In the lab, BiPd (monoclinic alpha-BiPd, P21) shows a Debye temperature of 163 K (single crystal, calorimetric, heat capacity fit). When hexagonal BiPd (P6<sub>3</sub>/mmc) is calculated with PBEsol, the θ<sub>D</sub> from elastic constants is 177.8 K.
When unstrained CeO2 (Fm-3m) is measured, the volume is 13.19 Å³/atom (295 K, diffraction). We ran PET-OMat-S+D3(BJ) (machine-learned potential) on ceria (cerium(IV) oxide) ((001)-plane biaxial strain: +2.25%) and found that its atomic volume is 13.8 Å^3/atom.